DFT results

PET-OMat-S (machine-learned potential) predicts that KCuS (#187) has a mean atomic volume of 22.0 Å3/atom. vdW-DF-cx gives PtInSi (#216) a mean atomic volume of 19.4 Å3/atom. vdW-DF2 predicts that ScZnRhO4 (#74) has a mean atomic volume of 12.3 Å3/atom. LDA predicts that BaCu2O3 (#65) has a mean atomic volume of 14.3 Å3/atom. SevenNet-0+D3(BJ) (machine-learned potential) gives SnPtS4 (P-3m1) (at 0.5 GPa) a mean atomic volume of 19.5 Å3/atom. r2SCAN predicts that Al5Sb2As3 (Cm) has a mean atomic volume of 25.3 Å3/atom. PBEsol gives CaHAs (#62) a mean atomic volume of 18.3 Å3/atom. In the lab, ZnCN2 (I-42d) at ambient pressure shows a volume of 13.16 Å³/atom (293 K, diffraction). LDA predicts that ZnCN2 (#122) (at 4 GPa) has a mean atomic volume of 11.7 Å3/atom. Experimentally, unstrained Mn2B (I4/mcm) has a volume of 9.29 Å³/atom (diffraction). LDA gives Mn2B (#140) (+2% biaxial strain in the (100) plane) a mean atomic volume of 8.5 Å3/atom. PBEsol gives YSH (#194) (+1% biaxial strain in the (11-20) plane) a mean atomic volume of 14.8 Å3/atom. Experiment gives unstrained Bi2S3 (Pnma) a volume of 25.35 Å³/atom (diffraction). SevenNet-0 (machine-learned potential) predicts that Bi2S3 (R-3c) (-0.8% uniaxial strain along [0001]) has a mean atomic volume of 28.1 Å3/atom. HSE06 predicts that V2Ni (#12) has a mean atomic volume of 12.0 Å3/atom. r2SCAN+SOC gives CaRh4P3 (#123) a mean atomic volume of 15.0 Å3/atom. PET-OMAD-S (machine-learned potential) predicts that B2 PdAl (#221) has a mean atomic volume of 14.1 Å3/atom. PET-OMat-S (machine-learned potential) gives ordered Zn0.5Mg0.5Se0.25Te0.75 (#160) a mean atomic volume of 30.1 Å3/atom. rVV10 predicts that Ge2P2Te5 (#164) has a mean atomic volume of 27.7 Å3/atom.